First-principles data

Task: estimate the PET-MAD, harmonic, on a structure that the potential relaxed and DFT didn't result for Al1 Mo1 Nb1 O7 [No. 18].
Answer: lowest Γ-point optical phonon frequency from a machine-learned potential (negative if imaginary) -144 cm⁻¹, ML-potential frequency of the top Gamma-point phonon excluding the LO shift 956 cm⁻¹, minimum phonon frequency over cell-doubling q-points with a machine-learned interatomic potential (negative values denote imaginary frequencies) -144 cm⁻¹, imaginary soft-mode frequency from an ML potential (most negative value, 0 if none) -144 cm⁻¹ and MLIP maximum phonon frequency 961 cm⁻¹

Q: What does PET-MAD, harmonic, on a structure that the potential relaxed and DFT didn't give for Al1 N1 O4 [No. 29]?
A: The lowest Γ-point optical phonon frequency from a machine-learned potential (negative if imaginary) is 70 cm⁻¹, the ML-potential frequency of the top Gamma-point phonon excluding the LO shift is 1746 cm⁻¹, the minimum phonon frequency over cell-doubling q-points with a machine-learned interatomic potential (negative values denote imaginary frequencies) is 33 cm⁻¹, the imaginary soft-mode frequency from an ML potential (most negative value, 0 if none) is 0 cm⁻¹, the MLIP maximum phonon frequency is 1751 cm⁻¹ and the first moment of the normalised phonon DOS from a machine-learned potential is 564 cm⁻¹.

Task: estimate the PET-MAD, harmonic, on a structure that the potential relaxed and DFT didn't result for Ba3 P4 Sc2 [No. 52].
Answer: lowest Γ-point optical phonon frequency from a machine-learned potential (negative if imaginary) -41 cm⁻¹, ML-potential frequency of the top Gamma-point phonon excluding the LO shift 376 cm⁻¹, minimum phonon frequency over cell-doubling q-points with a machine-learned interatomic potential (negative values denote imaginary frequencies) -31 cm⁻¹, imaginary soft-mode frequency from an ML potential (most negative value, 0 if none) -41 cm⁻¹ and MLIP maximum phonon frequency 379 cm⁻¹

Task: estimate the PET-MAD, harmonic, on a structure that the potential relaxed and DFT didn't result for Mg3 Se5 Ti1 [No. 11].
Answer: lowest Γ-point optical phonon frequency from a machine-learned potential (negative if imaginary) 16 cm⁻¹, ML-potential frequency of the top Gamma-point phonon excluding the LO shift 340 cm⁻¹, minimum phonon frequency over cell-doubling q-points with a machine-learned interatomic potential (negative values denote imaginary frequencies) 7 cm⁻¹, imaginary soft-mode frequency from an ML potential (most negative value, 0 if none) 0 cm⁻¹, MLIP maximum phonon frequency 343 cm⁻¹ and first moment of the normalised phonon DOS from a machine-learned potential 163 cm⁻¹

Q: What does a learned potential, harmonic, on a structure that the potential relaxed and DFT didn't give for TlSbSeS [P21/c]?
A: The lowest Γ-point optical phonon frequency from a machine-learned potential (negative if imaginary) is -3 cm⁻¹, the ML-potential frequency of the top Gamma-point phonon excluding the LO shift is 365 cm⁻¹, the minimum phonon frequency over cell-doubling q-points with a machine-learned interatomic potential (negative values denote imaginary frequencies) is -6 cm⁻¹ and the MLIP maximum phonon frequency is 377 cm⁻¹.

Q: What does PET-MAD, harmonic, on a structure that the potential relaxed and DFT didn't give for Ga2HfO5 [P2/m]?
A: The lowest Γ-point optical phonon frequency from a machine-learned potential (negative if imaginary) is 40 cm⁻¹, the ML-potential frequency of the top Gamma-point phonon excluding the LO shift is 801 cm⁻¹, the minimum phonon frequency over cell-doubling q-points with a machine-learned interatomic potential (negative values denote imaginary frequencies) is 21 cm⁻¹, the imaginary soft-mode frequency from an ML potential (most negative value, 0 if none) is 0 cm⁻¹, the MLIP maximum phonon frequency is 803 cm⁻¹ and the first moment of the normalised phonon DOS from a machine-learned potential is 371 cm⁻¹.

Task: estimate the a learned potential, harmonic, on a structure that the potential relaxed and DFT didn't result for Co9 Ta2 Ti1 [No. 164].
Answer: lowest Γ-point optical phonon frequency from a machine-learned potential (negative if imaginary) 98 cm⁻¹, ML-potential frequency of the top Gamma-point phonon excluding the LO shift 290 cm⁻¹, minimum phonon frequency over cell-doubling q-points with a machine-learned interatomic potential (negative values denote imaginary frequencies) 67 cm⁻¹, imaginary soft-mode frequency from an ML potential (most negative value, 0 if none) 0 cm⁻¹, MLIP maximum phonon frequency 290 cm⁻¹ and first moment of the normalised phonon DOS from a machine-learned potential 201 cm⁻¹

Q: What does PET-MAD, harmonic, on a structure that the potential relaxed and DFT didn't give for BaZnTi2N4 [P4/nmm]?
A: The lowest Γ-point optical phonon frequency from a machine-learned potential (negative if imaginary) is 65 cm⁻¹, the ML-potential frequency of the top Gamma-point phonon excluding the LO shift is 755 cm⁻¹, the minimum phonon frequency over cell-doubling q-points with a machine-learned interatomic potential (negative values denote imaginary frequencies) is 35 cm⁻¹, the imaginary soft-mode frequency from an ML potential (most negative value, 0 if none) is 0 cm⁻¹, the MLIP maximum phonon frequency is 798 cm⁻¹ and the first moment of the normalised phonon DOS from a machine-learned potential is 339 cm⁻¹.

Task: estimate the PET-MAD, harmonic, on a structure that the potential relaxed and DFT didn't result for ordered In₂.₅Al₀.₅O₂ [No. 166].
Answer: lowest Γ-point optical phonon frequency from a machine-learned potential (negative if imaginary) -11 cm⁻¹, ML-potential frequency of the top Gamma-point phonon excluding the LO shift 761 cm⁻¹, minimum phonon frequency over cell-doubling q-points with a machine-learned interatomic potential (negative values denote imaginary frequencies) -11 cm⁻¹, imaginary soft-mode frequency from an ML potential (most negative value, 0 if none) -11 cm⁻¹ and MLIP maximum phonon frequency 761 cm⁻¹

Task: estimate the PET-MAD, harmonic, on a structure that the potential relaxed and DFT didn't result for ordered Hg₀.₄Zn₀.₆O [No. 7].
Answer: lowest Γ-point optical phonon frequency from a machine-learned potential (negative if imaginary) 9 cm⁻¹, ML-potential frequency of the top Gamma-point phonon excluding the LO shift 636 cm⁻¹, minimum phonon frequency over cell-doubling q-points with a machine-learned interatomic potential (negative values denote imaginary frequencies) 4 cm⁻¹, imaginary soft-mode frequency from an ML potential (most negative value, 0 if none) 0 cm⁻¹, MLIP maximum phonon frequency 636 cm⁻¹ and first moment of the normalised phonon DOS from a machine-learned potential 280 cm⁻¹

Task: estimate the a learned potential, harmonic, on a structure that the potential relaxed and DFT didn't result for BaV2O2F8 [P-1].
Answer: lowest Γ-point optical phonon frequency from a machine-learned potential (negative if imaginary) 17 cm⁻¹, ML-potential frequency of the top Gamma-point phonon excluding the LO shift 1089 cm⁻¹, minimum phonon frequency over cell-doubling q-points with a machine-learned interatomic potential (negative values denote imaginary frequencies) 7 cm⁻¹, imaginary soft-mode frequency from an ML potential (most negative value, 0 if none) 0 cm⁻¹, MLIP maximum phonon frequency 1089 cm⁻¹ and first moment of the normalised phonon DOS from a machine-learned potential 316 cm⁻¹

Task: estimate the PET-MAD, harmonic, on a structure that the potential relaxed and DFT didn't result for BaWCu2 [P-3m1].
Answer: lowest Γ-point optical phonon frequency from a machine-learned potential (negative if imaginary) 3 cm⁻¹, ML-potential frequency of the top Gamma-point phonon excluding the LO shift 230 cm⁻¹, minimum phonon frequency over cell-doubling q-points with a machine-learned interatomic potential (negative values denote imaginary frequencies) 1 cm⁻¹, imaginary soft-mode frequency from an ML potential (most negative value, 0 if none) 0 cm⁻¹, MLIP maximum phonon frequency 233 cm⁻¹ and first moment of the normalised phonon DOS from a machine-learned potential 117 cm⁻¹

Measurements on SrCO3 (Pnma) find a highest zone-centre phonon of 1546 cm⁻¹ (298 K, Raman spectroscopy).
Q: What does a learned potential, harmonic, on a structure that the potential relaxed and DFT didn't give for SrCO3 [P63/m]?
A: The lowest Γ-point optical phonon frequency from a machine-learned potential (negative if imaginary) is 48 cm⁻¹, the ML-potential frequency of the top Gamma-point phonon excluding the LO shift is 1561 cm⁻¹, the minimum phonon frequency over cell-doubling q-points with a machine-learned interatomic potential (negative values denote imaginary frequencies) is 21 cm⁻¹, the imaginary soft-mode frequency from an ML potential (most negative value, 0 if none) is 0 cm⁻¹, the MLIP maximum phonon frequency is 1583 cm⁻¹ and the first moment of the normalised phonon DOS from a machine-learned potential is 530 cm⁻¹.

Task: estimate the PET-OMat, harmonic, on a structure that the potential relaxed and DFT didn't result for Cl6 Pt1 W1 [No. 147].
Answer: lowest Γ-point optical phonon frequency from a machine-learned potential (negative if imaginary) -1 cm⁻¹, ML-potential frequency of the top Gamma-point phonon excluding the LO shift 398 cm⁻¹, minimum phonon frequency over cell-doubling q-points with a machine-learned interatomic potential (negative values denote imaginary frequencies) -33 cm⁻¹, imaginary soft-mode frequency from an ML potential (most negative value, 0 if none) -33 cm⁻¹ and MLIP maximum phonon frequency 399 cm⁻¹

Task: estimate the PET-MAD, harmonic, on a structure that the potential relaxed and DFT didn't result for O5 W1 Zr1 [No. 2].
Answer: lowest Γ-point optical phonon frequency from a machine-learned potential (negative if imaginary) 23 cm⁻¹, ML-potential frequency of the top Gamma-point phonon excluding the LO shift 1021 cm⁻¹, minimum phonon frequency over cell-doubling q-points with a machine-learned interatomic potential (negative values denote imaginary frequencies) 11 cm⁻¹, imaginary soft-mode frequency from an ML potential (most negative value, 0 if none) 0 cm⁻¹, MLIP maximum phonon frequency 1036 cm⁻¹ and first moment of the normalised phonon DOS from a machine-learned potential 376 cm⁻¹

Q: What does PET-OMat, harmonic, on a structure that the potential relaxed and DFT didn't give for Ru3Se5F2 [P21]?
A: The lowest Γ-point optical phonon frequency from a machine-learned potential (negative if imaginary) is -29 cm⁻¹, the ML-potential frequency of the top Gamma-point phonon excluding the LO shift is 644 cm⁻¹, the minimum phonon frequency over cell-doubling q-points with a machine-learned interatomic potential (negative values denote imaginary frequencies) is -88 cm⁻¹, the imaginary soft-mode frequency from an ML potential (most negative value, 0 if none) is -88 cm⁻¹ and the MLIP maximum phonon frequency is 670 cm⁻¹.